DFT results

Compound  Symmetry  Case  expt.  Functional  V/N [Å³/atom]
GaMo₃O₆  R3̄  spin-unpolarized  -  r2SCAN  12.3
BaSiF₆  R3̄m  -  volume = 13.08 Å³/atom (diffraction)  r2SCAN+rVV10  12.8
Ba₂OSe  P4/nmm  -  -  r2SCAN+rVV10  29.1
Ag₃RhHfO₅  C2/m  -  -  r2SCAN  13.9